First-principles data

## CO2 (P3221, trigonal)
MACE-MPA-0 (machine-learned potential) results
cell volume per atom: 7.4 Å^3/atom
expt.: CO2 (Pa-3): volume 14.82 Å³/atom (150 K, diffraction)